Computed values

wurtzite cadmium selenide / r2SCAN (remark: without LO-TO splitting) / highest phonon wavenumber at q = 0 (without LO–TO splitting) 184 cm^-1
TaAg₃ (space group Pm3̄m), on the lattice of TaRu3 / PBE+SOC / density of states N(E) averaged over approximately E_F ± 0.2 eV 1.521 states/eV per atom / ⟨v_F⟩ 1.930 10⁵ m/s
CaZnO₂ (space group R3̄m) / PBEsol / directionally averaged hole effective mass (harmonic mean) 0.836 m0 / Voigt–Reuss–Hill shear modulus 40.99 GPa / Young's modulus (Voigt–Reuss–Hill average) 112.4 GPa / ΔE relative to I41/amd 16.83 meV/atom / Poisson's ratio (Voigt–Reuss–Hill average) 0.371
PtNi₃Ge₂Si₂ (space group Pm), +1.2% biaxial strain in the (100) plane / AM05 / calculated E_g 0.0 eV
K₂AgFeF₆ (space group Fm3̄m) / SCAN / largest single-site spin moment (m_max) 4.234 μ_B
PdCo₃GeSi₃ (space group R3), +2% biaxial strain in the (0001) plane / r2SCAN+rVV10 / density of states N(E) averaged over approximately E_F ± 0.2 eV 0.410 states/eV per atom / elastic strain energy 9.531 meV/atom / mean in-plane stress (negative in compression) 6.316 GPa
Cd2Zn3Se3Te2 (space group R3m) / TPSS / calculated direct band gap 0.244 eV
La2Ag3Cu3Al4 (space group Amm2) / PBEsol / density of states N(E) averaged over approximately E_F ± 0.4 eV 0.457 states/eV per atom
VNbO₄ (space group Cmmm), at 4 GPa / PBE / net magnetic moment μ 0.3 μB/atom
Si₂CO₆ (space group C2) / PBE / directionally averaged hole effective mass (harmonic mean) 2.696 m0 / Voigt–Reuss–Hill shear modulus 65.33 GPa / Young's modulus (Voigt–Reuss–Hill average) 154.6 GPa / Poisson's ratio (Voigt–Reuss–Hill average) 0.183 / longitudinal wave velocity of the polycrystalline aggregate 7.711 km/s
beta-BiI (space group C2/m), +3% uniaxial strain along [100] / PET-OMat-S+D3(BJ) (machine-learned potential) / mean atomic volume 40 Å3/atom; vs lab value: unstrained BiI (C2/m): volume = 39.78 Å³/atom (diffraction)
Pt₂Pd₂GeSi₃ (space group Pm) / MS2 / density of states N(E) averaged over approximately E_F ± 0.2 eV 0.261 states/eV per atom
Ta2Nb2VMoN6 (space group P-6), +1% uniaxial strain along [0001] / PET-OMAD-S (machine-learned potential) / elastic strain energy 1.663 meV/atom / longitudinal stress in uniaxial tension (+) or compression (−) 5.011 GPa
Mg10TlCd (space group C2) / PBE+D3(BJ) / density of states N(E) averaged over approximately E_F ± 0.4 eV 0.334 states/eV per atom
SiNb₂N₃ (space group P3̄m1), -2.4% biaxial strain in the (0001) plane / PBE / cell parameter a 2.792 Å / length of lattice vector c 16.82 Å / ρ 7.486 g/cc / mean distance to the closest neighbouring atom 2.050 Å / min. N–1NN distance 1.897 Å / longest N bond length in the first coordination shell 2.198 Å
beta-germanium nitride (space group P6₃/m), started as P63/m / PBEsol / calculated direct band gap 2.117 eV